DFT results

Task: estimate the HSE06@PBE result for LiAuS2 in P-1 (P-1-ordered, unlike-pair fraction 64%).
Answer: calculated VBM–CBM gap 1.76 eV

Q: What does GLLB-SC give for Cd3ZnS3Se in Pm (+0.75% uniaxial strain along [010])?
A: The calculated VBM–CBM gap is 2.33 eV.

Q: What does PBEsol give for Hf3Zr in Pmm2 (-1.2% (010) biaxial strain)?
A: The calculated VBM–CBM gap is 0.00 eV.

Q: What does LDA give for Mn2AsP2 in P63/mmc?
A: The calculated VBM–CBM gap is 0.00 eV.

Q: What does LDA give for Se in Pbam?
A: The calculated VBM–CBM gap is 0.00 eV.
In experiments on Se (hexagonal, P3121), the band gap is 1.74 eV (300 K, direct).

Task: estimate the PBE result for K2NaScF6 in P4/mmm (-0.8% (110) biaxial strain).
Answer: calculated VBM–CBM gap 4.93 eV

Q: What does LDA give for HfZrS3Se in P3m1 (+2% strain along [0001], no Poisson relaxation)?
A: The calculated VBM–CBM gap is 0.27 eV.

Task: estimate the PBE result for HfTa4C5 in Immm.
Answer: calculated VBM–CBM gap 0.00 eV

Q: What does LDA give for Sr2ZnMoO6 in Fm-3m (+2% uniaxial strain along [001])?
A: The calculated VBM–CBM gap is 1.84 eV.
Experimentally, unstrained Sr2ZnMoO6 (I4/m) has a band gap of 2.7 eV (powder, diffuse reflectance).

Q: What does revTPSS give for In2GaPSb2 in I-4m2?
A: The calculated VBM–CBM gap is 0.00 eV.

Task: estimate the LDA result for Na2La2Ti3O10 in I4/mmm.
Answer: calculated VBM–CBM gap 2.03 eV
As measured, it has a band gap of 3.5 eV (powder).

Q: What does PBE give for HFeSe2 in Pnnm?
A: The calculated VBM–CBM gap is 0.00 eV.